According to DFT (PBE), gallium(III) nitride has a lattice constant a of 3.218 Å, a lattice constant c of 5.243 Å, a density of 5.912 g/cm³, a mean distance to the nearest neighbour of 1.967 Å and a mean distance from N to its 4 nearest neighbours of 1.969 Å. When it is measured, a = 3.189, c = 5.186 Å (hexagonal) and the density is 6.1 g/cm³ (wurtzite, 300 K). At the HSE06@PBE level, wurtzite gallium(III) arsenide shows a calculated smallest direct gap of 1.155 eV. In experiments on GaAs (zincblende, F-43m), the band gap is 1.42 eV (297 K, earlier measurement quoted from literature). At the DFT (PBEsol) level, the (11-20) surface of BeZn3S3Se in R3m (3.8 Å film) shows an electron affinity of 3.1 eV. At the DFT (PBE) level, Ba_Pb in rhombohedral PbFe₂ZrO₆ in R3 (on 1 of 4 sublattice sites) shows a substitution energy of -3.5 eV.